With r2SCAN+D3(BJ), we obtain for Al₂ZnSe₄ in R-3m (biaxially strained by +3% in the (0001) plane) a me* of 0.18 mₑ.

Calculations on NiPtZr₂Si₄ in Pm (biaxially strained by +3% in the (100) plane) with PBEsol yield a DOS near EF (about ±0.2 eV) of 0.538 states/eV per atom, a strain-induced change in total energy of 17.85 meV/atom and an average in-plane stress (tensile positive) of 5.991 GPa.

Calculations on SnIn₂Zr₅ in I4/mmm (same cell size and shape as Ti₅In₂Sn) with r2SCAN yield an average nearest-neighbour interatomic distance of 2.944 Å and a mean distance d_avg of the 12 nearest atoms from the Zr site of 2.967 Å.

With EAM (force field), we obtain for Pd9NiAg2 in P4/mmm (-2% biaxial strain in the (001) plane) an average volume per atom of 14.7 Å3/atom.

With HSE06, we obtain for Zn₄RuLu in F-43m a calculated Eg of 0.00 eV.

Calculations on CoPtFe₅Mn in Amm2 with PBEsol+SOC yield a DOS near EF (about ±0.2 eV) of 0.813 states/eV per atom, a largest single-site spin moment (m_max) of 2.842 Bohr magnetons and a largest magnitude of the atomic orbital moment μL of 0.079 Bohr magnetons.

With r2SCAN+D3(BJ), we obtain for LaFBr₂ in R3m (remark: doubtful) a me* of 2.76 mₑ.

Calculations on Ga₂Co₅Mn in I4/mmm with MS-PBEl yield a DOS near EF (about ±0.2 eV) of 0.446 states/eV per atom, a spin polarization near the Fermi level of -1.84 % and a largest single-site spin moment (m_max) of 3.184 Bohr magnetons.

Calculations on SnCl₂ in P6₃mc with r2SCAN+rVV10 yield an average volume per atom of 29.2 Å3/atom. As measured, SnCl2 (Pnma) has a volume of 26.49 Å³/atom (diffraction).

With SevenNet-0 (machine-learned potential), we obtain for ZnMn₃Ca₄ in Pmm2 (remark: doubtful: it relaxed to a cell whose proportions differ from the given one's by over 8%) a wavenumber of the lowest-lying optical phonon at the Brillouin zone centre (negative if imaginary) of 53.43 cm^-1.

With vdW-DF, we obtain for cubic GeSe (under an applied pressure of 2 GPa) an average volume per atom of 24.3 Å3/atom. In experiments on GeSe (Pnma) at ambient pressure, the volume is 22.57 Å³/atom (diffraction).

With PBEsol, we obtain for CsTaF6 in R-3 a ΔHf of -3.27 eV per atom.

With vdW-DF-cx, we obtain for Pb₅GaMn₆Zr in P-6m2 (remark: not the ground state) a calculated Eg of 0.00 eV.

With PBEsol, we obtain for Li2GeS3 in Imm2 a ΔHf of -0.89 eV per atom.

Calculations on C₆H₃Cl₂NO₂ in P2₁/m (under an applied pressure of 4 GPa) with HSE06+D3(BJ) yield a me* of 1.75 mₑ.

With PET-OMat-S (machine-learned potential), we obtain for Co₂TiSi₆ in P-3m1 a bulk modulus B0 of 140 GPa.